DFT results

AsIn3P2 in P3m1, Ru substitutional on In (next to 1 As and 3 P), on 1 of 12 sublattice sites; PBE; substitution energy: 1.5 eV
Ga2B2SbP3 in Fmm2; PBE; energy of mixing from GaBP2 and GaBSb2 in the P-4m2 structure: 50.92 meV/atom
AsGaMo in Fmm2, at a (110) biaxial strain of +0.8%; PBE; density of states within about 0.4 eV of the Fermi level: 0.277 states/eV per atom
O4Pt3Sr in Pm-3n; PBE; volume: 13 Å³ per atom
CdO6Sn3Zn2 in Cm; PBE; formation energy: -1.2 eV per atom
monoclinic InSe, free-standing 2D crystal, 4L; LDA; electron affinity: 4.5 eV [observed: InSe (layered, R3m): electron affinity 4.45 eV (few layers)]
chalcopyrite CuGaSe2 (110) surface, 11.9 Å thick film; SCAN; ionization potential: 5.3 eV
NbS6W2 in Cm; PBE+D3(BJ); density of states within about 0.2 eV of the Fermi level: 0.330 states/eV per atom
wurtzite AlAs (11-20) surface in P63mc, 10.0 Å thick film; AM05; calculated band gap: 1.6 eV [observed: bulk AlAs (zinc blende, F-43m): band gap 2.1 eV (photoresponse of surface barrier contact)]
CuS in Cmcm; LDA; lattice constant a: 3.658 Å; lattice constant b: 6.512 Å; lattice constant c: 15.88 Å; density: 5.036 g/cm³; mean distance to the nearest neighbour: 2.155 Å; shortest distance between two atoms: 2.094 Å [observed: a = 3.763, b = 6.568, c = 16.225 Å (8 K, diffraction, on the paper's own axes); CuS (covellite, P63/mmc): density 4.76 g/cm³ (natural, 0.14% Fe, 0.11% insoluble)]
wurtzite MgO in P63mc, neutral vacant Mg site, 36-atom host supercell; PBEsol; net spin moment of the cell: 2 μB; largest spin moment on one atom: 0.317 μB
Al5AuW2 in P4/mmm, neutral Al-on-W antisite defect (next to 8 Al and 4 Au), 32-site supercell, all Δμ = 0 relative to the elemental phases; PBE; formation energy: 0.1 eV
AlGa4P5 in R3m; PET-MAD-S 1.6+D3(BJ) (machine-learned potential); elastic constant C44: 43.42 GPa; Poisson's ratio (Hill average): 0.247; Vickers hardness (empirical estimate): 7.498 GPa; longitudinal speed of sound in a polycrystal: 6.217 km/s; transverse speed of sound in a polycrystal: 3.602 km/s; elastic Debye temperature: 438.5 K
AlAs3Ga3P (010) surface in Cm, 4.0 Å thick film; r2SCAN; mean distance to the nearest neighbour: 2.346 Å; distance between the film's outermost nuclei: 2.557 Å; shortest distance between two atoms: 2.283 Å
FeLiSSe (11-20) surface in P3m1, 8.8 Å thick film; PET-OMat-S (machine-learned potential); surface energy: 0.1 J/m²
Al2PtRh (110) surface in P4/mmm, 4.4 Å thick film; r2SCAN (remark: doubtful: it includes the strain energy of another functional's geometry); surface energy: 1.6 J/m²
β-BFe (001) surface, 7.9 Å thick film; revPBE (remark: doubtful: it includes the strain energy of another functional's geometry); surface energy: 2.5 J/m²
diamond-cubic Ge in Fd-3m; r2SCAN; calculated band gap: 0.4 eV
CaIr3O8Sr in R3m, neutral vacant Ir site, 26-site supercell, all Δμ = 0 relative to the elemental phases; r2SCAN; formation energy: 2.9 eV
full-Heusler AlFe2Nb in Fm-3m, neutral vacant Nb site, 32-atom host supercell; LAK (remark: doubtful: the moment doesn't fit the electron count, so bands are partly filled on this k-mesh); calculated gap between filled and empty levels: 0.000 eV
Y2PtZn in P4/mmm, In substituting for Zn, 1 in 8; r2SCAN; density of states within about 0.4 eV of the Fermi level: 0.535 states/eV per atom
CaCl3Cs in Cmmm, Lu substitutional on Ca, -1.5% biaxial strain in the (110) plane (indexed on the ordered cell), 1 in 6; PBE; lattice constant a: 7.613 Å; lattice constant b: 7.778 Å; lattice constant c: 5.383 Å; mean distance from the doped site to its 6 nearest neighbours: 2.632 Å; change in volume per atom: -0.513 %
rock-salt BrLi (001) surface in Fm-3m, 10.8 Å thick film; LDA; electron affinity: 1.8 eV
bcc Ag; PBEsol; elastic constant C11: 108.5 GPa; elastic constant C12: 118.9 GPa; elastic constant C44: 68.29 GPa